DFT results

orthorhombic HfO$_4$Si (Fmmm, #69), at the lattice parameters of TiSiO$_4$ by PBEsol -> hole mass (harmonic mean over directions) 1.786 m_e
zinc-blende InP by PBEsol (remark: doubtful) -> mean electronic relative permittivity 12.40, long-wavelength refractive index (mean over directions) 3.522; vs experiment: electronic permittivity = 9.6 (300 K), refractive index = 3.1
NbTiO4 (Cmmm) by PBEsol (remark: doubtful: it includes the strain energy of another functional's geometry) -> formation energy -2.86 eV/atom
trigonal AlCGaO (P3m1, #156), at p = 10 GPa by PBEsol -> change in volume -5.968 %
4H-CGe (P6$_3$mc, #186), P63mc (form 2) before relaxation by LDA (VWN) (remark: doubtful: it includes the strain energy of another functional's geometry) -> energy relative to the P3m1 structure -0.72 meV/atom
tetragonal ordered AlSb$_{0.5}$As$_{0.5}$ (P$\bar{4}$m2, #115) by LDA -> elastic constant C13 49.08 GPa, elastic constant C33 92.92 GPa, elastic constant C44 43.16 GPa
trigonal PtSSe (P3m1, #156), P3m1 chemical order, 20% hetero-pairs by PBE+D3(BJ) -> density of states within about 0.4 eV of the Fermi level 0.199 states/eV per atom, energy relative to the P3m1 order with 60% unlike pairs 2.746 meV/atom
tetragonal Co$_3$Fe$_2$Pt$_3$ (P4mm, #99) by EAM (force field) -> lowest optical phonon at the zone centre (negative if imaginary) 94.37 cm⁻¹
monoclinic ordered In$_{0.25}$Al$_{0.75}$N (Cm, #8), uniaxial [001] strain of +0.5% by PBE+D3(BJ) -> volume 11.7 Å³/atom
triclinic AsIn$_5$NP$_3$ (P1, #1), P1 ordering by PBE -> energy relative to the Cm order -0.769 meV/atom
tetragonal Co$_4$MnNi$_3$ (P$\bar{4}$m2, #115), [001] axis strained by +2%, remaining dimensions unchanged by MEAM (force field) -> energy relative to the unstrained cell 3.562 meV/atom, uniaxial stress, positive in tension 5.029 GPa
trigonal F$_9$Fe$_2$V (P$\bar{3}$m1, #164) by PBE+U -> net magnetic moment 0.00 μB/atom
hexagonal AsBi (P6$_3$/mmc, #194) by PET-MAD-S 1.6 (machine-learned potential) -> volume 27.3 Å³/atom
hexagonal CN$_4$TaW$_4$ (P$\bar{6}$m2, #187), +2% (0001) biaxial strain by r2SCAN (remark: doubtful: the k-mesh, or the interpolation on it, may be too coarse) -> density of states within about 0.2 eV of the Fermi level 0.390 states/eV per atom
wurtzite GaSb, at p = 2 GPa by r2SCAN -> volume 27.8 Å³/atom
rhombohedral ordered NaCl$_{0.5}$I$_{0.5}$ (R$\bar{3}$m, #166) by RPBE -> calculated smallest direct gap 3.349 eV
rhombohedral In$_2$N$_5$Sc$_2$Y (R3m, #160), uniaxial [11$\bar{2}$0] strain of +0.75% by PET-OMAD-S (machine-learned potential) -> energy relative to the unstrained cell 0.589 meV/atom, uniaxial stress, positive in tension 2.064 GPa
orthorhombic Ge$_2$PdPt (Pmc2$_1$, #26) by PBE -> formation energy -0.44 eV/atom
GaAlO3 (R-3) by PBE -> formation energy -2.41 eV/atom
rhombohedral CdO$_3$Si (R$\bar{3}$c, #167), at the lattice parameters of MgSiO$_3$ by PBE -> lowest optical phonon at the zone centre (negative if imaginary) 54.70 cm⁻¹, mean electronic relative permittivity 4.108, long-wavelength refractive index (mean over directions) 2.027, birefringence (extraordinary less ordinary index) 0.004; vs experiment: unstrained CdO3Si (orthorhombic): refractive index = 1.739 (at 589 nm, single value)
monoclinic HfMg$_2$O$_6$Si (Cc, #9) by r2SCAN -> mean electron effective mass 0.46 m_e
NiTe, freestanding sheet, in-plane strain: +2.4%, biaxial by r2SCAN -> calculated band gap 0.00 eV
hexagonal C$_2$HfSi (P6$_3$mc, #186) by PET-OMAD-S (machine-learned potential) -> bulk modulus 165 GPa
Au2WS4 (P-42m), +1.5% uniaxial strain along [110] by PBE+D3(BJ) (remark: doubtful) -> static dielectric constant 7.7